Computed values

Compound & Symmetry & Case & Functional & Calculated band-gap energy [eV] & expt. \\
\hline
rhombohedral GeSn$_9$ & #160 & ε$_{biax}$ = +3% in the (0001) plane, all other strains zero & HISS & 0.00 & - \\
orthorhombic barium calcium sulfide (BaCa$_2$S$_3$) & #71 & - & r2SCAN & 2.30 & - \\
trigonal Br$_3$H$_2$ISc$_2$ & #156 & - & MS2 & 2.43 & - \\
rhombohedral lanthanum bismuth iron oxide (LaBiFe$_2$O$_6$) & #155 & - & AM05+U & 1.22 & LaBiFe2O6 (orthorhombic perovskite, Pnma): band gap = 2.17 eV (ceramic, UV-Vis-NIR diffuse reflectance) \\
tetragonal AsBa$_2$F$_2$SbZn$_2$ & #99 & -1% [100] uniaxial strain & HSE06 & 0.55 & - \\
ZrGeSiN4 & Imma & - & HSE06 & 1.60 & - \\
trigonal lanthanum gold antimonide (LaAuSb) & #156 & - & HSE06 & 0.00 & - \\
scheelite-type lutetium vanadate & - & - & HSE06 & 4.30 & LuVO4 (I41/amd): band gap = 3.87 eV (luminescence excitation spectra) \\